Calculated properties

At the r2SCAN level, SrCaFe₄O₈ (No. 44) shows a maximum site-projected spin moment of 3.840 μB.
At the PBE+U level, NaSnFe₂F₉ (No. 15) shows a maximum site-projected spin moment of 4.410 μB.
At the r2SCAN level, TlNiO₂F₂ (No. 11) shows a maximum site-projected spin moment of 1.040 μB.
At the PBE+U level, elpasolite K₂NaCrF₆ shows a maximum site-projected spin moment of 2.900 μB.
At the PBE+U level, EuOs₂B₂ (No. 70) shows a maximum site-projected spin moment of 6.640 μB.
According to PBE0, α-LiFePO₄ (remark: not the ground state) has a maximum site-projected spin moment of 3.699 μB. Measurements on LiFePO4 (Pnma) find an ordered moment of 3.8 μB (olivine, for Fe, neutron diffraction).
According to LDA, Hf₃VS₈ (No. 164) (+2% biaxial strain in (0001), no Poisson relaxation) has a maximum site-projected spin moment of 1.203 μB.
At the PBE level, CuRh2O4 (Fd-3m) (+1.5% uniaxial strain along [110]) shows a maximum site-projected spin moment of 0.248 μB. In the lab, unstrained CuRh2O4 (tetragonally distorted spinel, I41/amd) shows an ordered moment of 0.56 μB (powder, for Cu, 4 K, neutron scattering).
According to rSCAN, cubic EuTiO₃ has a maximum site-projected spin moment of 6.433 μB.
According to PBE, normal spinel CoGa₂O₄ (-1% uniaxial deformation along [110]) has a maximum site-projected spin moment of 2.537 μB, a ΔE vs. the undeformed cell of 0.738 meV/atom and a uniaxial stress σ (positive in tension) of -2.038 GPa.
According to HSE06, BiMn₂SbO₆ (No. 146) (ferromagnetically ordered) has a maximum site-projected spin moment of 3.978 μB.
According to HSE06, RbCuScN₂ (No. 115) (+3% uniaxial deformation along [100]) has a maximum site-projected spin moment of 0.438 μB.
At the PBE level, MoCr₂CoB₃ (No. 63) shows a maximum site-projected spin moment of 0.000 μB.
According to PW91, MnTe (R-3m) has a maximum site-projected spin moment of 4.032 μB. When MnTe (NiAs type, P63/mmc) is measured, the ordered moment is 5 μB (for Mn).
According to rev-vdW-DF2, scacchite (MnCl2) (R-3m) (remark: not the ground state) has a maximum site-projected spin moment of 4.435 μB.
At the r2SCAN level, NaLuCo₆O₈ (No. 148) shows a maximum site-projected spin moment of 2.510 μB.
According to PBE, Y₃Ni₆Si₂ (No. 229) has a maximum site-projected spin moment of 0.000 μB.
According to PBEsol, CoPt₂Ni (No. 166) has a maximum site-projected spin moment of 1.878 μB, an isotropically averaged Drude plasma energy of 6.594 eV, a basal-plane Drude plasma energy ħω_p of 7.331 eV, an unscreened plasma frequency along c of 4.791 eV, a direction-averaged ρλ of 5.897 10⁻¹⁶ Ω m² and a basal-plane resistivity scaling figure of merit (ρ_0λ) of 4.797 10⁻¹⁶ Ω m².
According to LDA, Ge₂VBiS₅ (No. 156) (pressurized to 1.5 GPa) has a maximum site-projected spin moment of 2.369 μB.
At the PBE+U level, Sr₂MnSeO₆ (No. 12) shows a maximum site-projected spin moment of 4.500 μB.
According to r2SCAN, Rb2Co2Si2O7 (P-31m) has a maximum site-projected spin moment of 2.710 μB.
At the r2SCAN level, a two-dimensional structure of NiCl₂ shows a maximum site-projected spin moment of 1.600 μB.
At the PBE level, AuFeV₂O₇ (No. 5) shows a maximum site-projected spin moment of 3.735 μB.
According to LDA, Cd2Mn2SeTe3 (Cm) (+4.5% biaxial strain in the (001) plane) has a maximum site-projected spin moment of 4.746 μB.
According to PBEsol, MnP-type FeAs ((001) biaxial strain, ε = -0.8%) has a maximum site-projected spin moment of 0.870 μB, a ΔE vs. the undeformed cell of 1.674 meV/atom and a mean in-plane stress σ_∥ (positive = tensile) of -2.556 GPa. In the lab, unstrained FeAs (orthorhombic MnP-type, Pnma) shows an ordered moment of 0.5 μB (powder, for Fe, 12 K, neutron diffraction).
According to PBEsol, a sheet of NiIBr (+4% biaxial strain in its plane) has a maximum site-projected spin moment of 1.272 μB, a ΔE vs. the undeformed cell of 22.76 meV/atom and a mean in-plane 2D stress (positive = tensile) of 2.113 N/m.
At the PBE level, NbCrZn₄ (No. 194) shows a maximum site-projected spin moment of 2.900 μB.
According to r2SCAN, Ca₄NiMoO₈ (No. 65) has a maximum site-projected spin moment of 1.660 μB.
According to PBE, YVGe₃ (No. 65) has a maximum site-projected spin moment of 1.050 μB.
At the r2SCAN level, RbNaMnO₂ (No. 66) shows a maximum site-projected spin moment of 4.320 μB.
According to PBE, LiCuMn2O4 (P-1) (-1.2% biaxial strain in the (001) plane) has a maximum site-projected spin moment of 3.643 μB, a ΔE vs. the undeformed cell of 2.467 meV/atom and a mean in-plane stress σ_∥ (positive = tensile) of -2.428 GPa.
According to r2SCAN, Sr₂HfMnO₆ (No. 123) (remark: not the ground state) has a maximum site-projected spin moment of 2.842 μB.